## strontium hafnate (SrHfO3) (Imma)
PBE0@PBE results
calculated smallest direct gap: 6.589 eV
experimental value: SrHfO3 (Pnma): band gap 6.1 eV (film, spectroscopic ellipsometry)

## Ga2AlAs3 (P3m1), -2.4% biaxial strain in the (10-10) plane
GGA-PBE results
calculated smallest direct gap: 0.600 eV